Computed values

Compound; Space group; System; Functional; Calculated VBM–CBM gap [eV]; experimental value
BeCu3Se2Te2; C2; -; PBEsol; 0.0; -
intermetallic Rh2Au3Zn4; P-3m1; (10-10)-oriented surface, thickness t = 7.4 Å; HSE06; 0.0; -
In2Al4P3As3; Cm; -; MS2; 1.5; -
TaN (tantalum nitride); P6_3/mmc; -; LDA; 0.0; TaN (ε, hexagonal, P-62m): band gap = 0 eV (a metal, no gap)
Ta3VN4; P-6m2; (11-20) surface, 5.8 Å film; HSE06; 0.0; -
Ba2MgN6Ge6O6; R-3; -; HSE06; 4.0; -
Mg4ZnSn3; P4/mmm; -; HISS; 0.0; -
full-Heusler YPd2Sn; -; (110)-oriented surface, thickness t = 9.5 Å; HISS; 0.0; bulk YPd2Sn (Fm-3m): band gap = 0 eV (a metal, no gap)
intermetallic MnFe2Ni2; P4/mmm; -; HSE06; 0.0; -
intermetallic Y3Rh2Au3; P-62m; (10-10)-oriented surface, thickness t = 12.3 Å; HISS; 0.0; -
intermetallic IrRhCo2; I-4m2; (100)-oriented surface, thickness t = 5.4 Å; HSE06; 0.0; -
InGa2BAs4; R3m; (11-20)-oriented surface, thickness t = 3.9 Å; HSE03; 2.1; -
NbSn2TeS3Se2; Cm; -; rev-vdW-DF2; 0.0; -
Zr8Si (zirconium silicide); I4/mmm; (001)-oriented surface, thickness t = 8.4 Å; PBEsol; 0.0; -
BaGa2Ge2 (barium gallium germanide); Cmcm; (010)-oriented surface, thickness t = 10.7 Å; HSE06; 0.0; -
ZrNi2Si (zirconium nickel silicide); P6_3/mmc; -; r²SCAN+rVV10; 0.0; -
AsNbO4; P-1; two-dimensional structure, thickness of 2 layers; HISS+SOC; 4.7; -
Li2BaGeO4; I-42m; (100)-oriented surface, thickness t = 8.1 Å; HSE06; 4.4; -
intermetallic Hf2WPt; Cmmm; -; r²SCAN; 0.0; -
V2O5; P21/c; sheet, 2 layers; HSE06+D3(BJ); 4.0; bulk V2O5 (orthorhombic, Pmmn): optical gap = 2.2 eV (single crystal, optical absorption edge)
Ag2HgSiS3Se; Cm; (010)-oriented surface, thickness t = 11.8 Å; HSE06; 2.0; -
Tl2ZnSnSe4; I-42m; (100) surface, 4.0 Å film; r²SCAN; 1.3; -
TmHg; Pm-3m; -; HSE06; 0.0; -
Ag2SiSeTe2; Cmc2_1; (010)-oriented surface, thickness t = 3.7 Å; HISS; 2.6; -